Simulation summary

* orthorhombic AlKO2 in Cmce, no. 64: DFT-r2SCAN volume 15.4 Å³ per atom [experiment: AlKO2 (Pbca): volume = 14.35 Å³/atom (300 K, diffraction)]
* hexagonal La3Sr2Ge3 in P63/mcm, no. 193: DFT-r2SCAN volume 31.5 Å³ per atom
* P4TeS4 in P-1: r²SCAN+D4 volume 26.8 Å³ per atom
* Eu2IF3 in P-3m1: DFT-r2SCAN volume 19.8 Å³ per atom
* monoclinic CrKCl3 in C2/c, no. 15: r²SCAN+U+rVV10 volume 24.0 Å³ per atom
* cubic TaTl3Te4 in I-43m, no. 217: PBE0 volume 37.2 Å³ per atom
* tetragonal TiCu2Rb2Se4 in P42/mcm, no. 132: DFT-PBE volume 26.6 Å³ per atom
* hexagonal AlBeLa in P-6m2, no. 187: DFT-PBE volume 22.6 Å³ per atom
* tetragonal RuMg3Tb2 in P4/mmm, no. 123: DFT-r2SCAN volume 23.7 Å³ per atom
* tetragonal Al2CdGeN4 in I-42m, no. 121: DFT-r2SCAN volume 11.7 Å³ per atom
* trigonal OsTh2Cl2 in P-3m1, no. 164: r²SCAN+rVV10 volume 27.8 Å³ per atom
* tetragonal ReNa2Br6 in P42/mnm, no. 136: r²SCAN+rVV10 volume 29.4 Å³ per atom
* monoclinic Cr5FeS8 in C2/m, no. 12: DFT-r2SCAN volume 16.9 Å³ per atom
* monoclinic LiCrO5As in Pc, no. 7: r²SCAN+U volume 11.5 Å³ per atom
* triclinic V2Mg4O9 in P-1, no. 2, no spin: DFT-r2SCAN volume 10.5 Å³ per atom
* LuMg3N3 in R-3: DFT-r2SCAN volume 12.9 Å³ per atom
* monoclinic CaSbS2Br in C2/m, no. 12: rev-vdW-DF2 volume 26.6 Å³ per atom
* tetragonal Ir2Hf3 in P4/mbm, no. 127: DFT-PBE volume 19.3 Å³ per atom
* cubic YOF in F-43m: DFT-r2SCAN volume 13.0 Å³ per atom [experiment: YOF (R-3m): volume = 13.10 Å³/atom (diffraction)]
* tetragonal SnHg2Se4 in I-42m, no. 121: r²SCAN+rVV10 volume 28.9 Å³ per atom [experiment: SnHg2Se4 (I-4): volume = 27.55 Å³/atom (diffraction)]
* monoclinic In6Ni11Co in Cm, no. 8: DFT-PBEsol volume 13.9 Å³ per atom
* tetragonal GeSi2O6 in P43212, no. 96: DFT-r2SCAN volume 14.3 Å³ per atom
* Cu2CdSe6 in Pnnm: DFT-r2SCAN volume 21.5 Å³ per atom
* hexagonal TlCdBa in P63/mmc, no. 194: DFT-r2SCAN volume 33.7 Å³ per atom